Simulation summary

Q: What does MACE-MPA-0 (machine-learned potential) give for Cu2Ni2Co (space group I4/mmm, No. 139) (remark: without LO-TO splitting)?
A: The maximum zone-center phonon frequency (no LO-TO splitting) is 256 cm⁻¹.

Q: What does PBEsol give for LuTaO4 (space group P2/c) (remark: doubtful)?
A: The average electron effective mass is 1.59 m_0.

Q: What does HSE06@PBE give for the (110) surface of rutile GeO2 (space group P42/mnm) (12.5 Å film)?
A: The ionization potential (IP) is 9.29 eV.

Q: What does PET-MAD-S 1.6 (machine-learned potential) give for NbTaCN (space group Cm, No. 8) (remark: without LO-TO splitting)?
A: The maximum zone-center phonon frequency (no LO-TO splitting) is 610 cm⁻¹.

Task: estimate the vdW-DF2 result for the (110) surface of V2N (space group I41/amd) (4.2 Å film).
Answer: specific surface energy 2.49 J/m^2

Task: estimate the r2SCAN result for SrSi2 (space group P4132).
Answer: cell length a 6.540 Å
In the lab, it shows a = 6.534 Å (polycrystal, powder X-ray diffraction).

Q: What does PBE+D3(BJ) give for ordered In0.25Ga0.75Te (space group P3m1, No. 156)?
A: The N(E) within ~0.4 eV of EF is 0.034 states/eV per atom.

Q: What does revPBE give for a PbAg(110) slab (space group Pm-3m, No. 221) (12.9 Å thin film) (remark: doubtful: it includes the strain energy of another functional's geometry)?
A: The specific surface energy is 0.32 J/m^2.